Crystal; Symmetry; System; Method; Remark; Result; expt.
Zr2Si; I4/mcm; on the lattice of Zr2Ge; PBEsol; without LO-TO splitting; ω_max(Γ) 329 cm^-1; -
monoclinic HfO2; P21/c; +1.12% shear strain between [001] and [010]; PBE0-1/3; -; calculated lowest direct bandgap 7.258 eV; unstrained HfO2 (monoclinic, P21/c): smallest direct gap = 5.61 eV (powder, 300 K, diffuse reflectance)